{"compound": "Ba₃MoO₉Y₂", "space_group": "P3̄m1", "method": "revTPSS", "remark": "doubtful", "electron effective mass [electron masses]": 0.91}
{"compound": "Hf₃N₆Ta₂W", "space_group": "P3m1", "system": "under uniaxial strain of -3% in the [112̄0] direction", "method": "DFT (r2SCAN)", "volume [Å³ per atom]": 11}
{"compound": "CuIr₃N", "space_group": "Pm3̄m", "method": "PET-OMat-S (machine-learned potential)", "formation energy [eV per atom]": 0.6}
{"compound": "Ag₂Cs₂Se₄Zr", "space_group": "C222", "system": "C222 ordering, 50% unlike pairs", "method": "hybrid DFT (HSE06)", "calculated band gap [eV]": 2.3}
{"compound": "Ba3CdO4", "space_group": "Cmmm", "system": "on the lattice of Ba3SrO4", "method": "DFT (PBEsol)", "electron effective mass [electron masses]": 0.30}
{"compound": "La2Rh4GaAl3", "space_group": "P-4m2", "method": "PET-OMat-S (machine-learned potential)", "lowest optical phonon at the zone centre (negative if imaginary) [cm⁻¹]": 40.41}
{"compound": "C10F4N4S4", "space_group": "P21/c", "system": "on the lattice of C10H4N4S4", "method": "DFT-LDA", "remark": "doubtful", "hole mass (harmonic mean over directions) [m_e]": 1.727}
{"compound": "AsNOTh₂", "space_group": "P3m1", "method": "HISS", "calculated band gap [eV]": 1.7}
{"compound": "Sr2TiRuO6", "space_group": "P4/mmm", "system": "P4/mmm order with 33% unlike pairs", "method": "PET-OMat-S (machine-learned potential)", "volume [Å³ per atom]": 12}
{"compound": "BiCFN₂", "space_group": "Cmcm", "method": "SevenNet-0 (machine-learned potential)", "remark": "without LO-TO splitting", "highest zone-center phonon [cm⁻¹]": 1944}
{"compound": "Ta4ZnSnC2", "space_group": "P-6m2", "method": "DFT (r2SCAN)", "formation energy [eV per atom]": -0.4}
{"compound": "vacancy-ordered double perovskite Cl₆Cs₂Pt", "system": "under uniaxial strain of +1.6% in the [110] direction", "experiment": "unstrained Cl6Cs2Pt (Fm-3m): highest zone-centre phonon 335 cm⁻¹ (powder, Raman)", "method": "DFT (PBEsol)", "remark": "without LO-TO splitting", "highest zone-center phonon [cm⁻¹]": 334}
{"compound": "In₃N₆Sc₂Y", "space_group": "P3m1", "method": "HSE03", "electron effective mass [electron masses]": 0.52}
{"compound": "VNi7", "space_group": "Fm-3m", "method": "PBEsol+SOC", "density of states within about 0.2 eV of the Fermi level [states/eV per atom]": 1.308, "largest spin moment on one atom [μB]": 0.526, "largest orbital moment on one atom, in size [μB]": 0.057}
{"compound": "Pt8GaGe2", "space_group": "Immm", "method": "DFT (PBEsol)", "elastic Debye temperature [K]": 232.2}
{"compound": "Cl₆In₂Zr", "space_group": "R3̄", "method": "r2SCAN+rVV10", "density [g/cm³]": 3.616, "mean distance to the nearest neighbour [Å]": 2.635, "lattice constant a [Å]": 7.084, "lattice constant c [Å]": 16.91, "mean distance from the Cl site to its first shell of neighbours [Å]": 2.468}